Simulation summary

compound  symmetry  case  experiment  theory  remark  calculated minimum vertical gap between the valence and conduction bands [eV]
Ba2 O15 P5 Rb1  Pc, no. 7  -  -  r2SCANh  -  6.96
bixbyite-type Tm₂S₃  -  at the r2SCAN geometry  -  PBE0  4f levels left out  3.89
2H-WSe₂  P6₃/mmc, no. 194  structure relaxed with r2SCAN+rVV10  smallest direct gap 1.71 eV (2H, 77 K, A exciton transition energy, exciton binding not added)  G0W0 from r2SCAN, plus r2SCAN's shift by spin-orbit coupling  -  1.71
mullite-type Bi₂Ga₄O₉  -  -  band gap 2.75 eV (powder)  HSE06+D3  -  4.30
Na3MoO4Cl  P4/nmm  -  -  r2SCANh  -  5.77
beta-RuP₄  -  at the r2SCAN geometry  band gap 0.64 eV (h, triclinic, powder, 400 to 550 K, thermal gap, twice the resistivity activation energy, resistivity vs temperature)  GLLB-SC  -  2.00
alpha-NaFeO2-type KBiSe₂  -  -  KBiSe2 (alloy, Fm-3m): band gap 0.84 eV (diffuse reflectance)  rev-vdW-DF2  -  1.42
Na2 O12 Se4 Zn3  C2/c, no. 15  at the r2SCAN geometry  -  G0W0 from HSE06  -  6.85
monazite-type SrSeO₄  -  -  -  vdW-DF-cx  -  3.71
cubic perovskite TlMnCl₃  -  -  -  r2SCANh  -  4.92
Tl6SI4  P4/mnc  on the r2SCAN+rVV10 structure  band gap 2.04 eV (direct)  G0W0 from r2SCAN  -  2.61
ErPO4  I41/amd  -  -  r2SCAN0  4f levels left out  9.45
gamma-CuI  -  structure relaxed with r2SCAN+rVV10  band gap 2.95 eV (298 K)  HSE06 with spin-orbit coupling  -  2.49
B10 Ba2 O17  P1̄, no. 2  -  -  B3LYP  it relaxed far from the starting structure  7.69
MgBr₂ (magnesium bromide)  P3̄m1, no. 164  -  band gap 8.2 eV  HSEsol  -  5.71
K₂AgIn₃Se₆ (potassium silver indium selenide)  C2/c, no. 15  structure relaxed with r2SCAN+rVV10  -  LC-ωPBE  -  6.72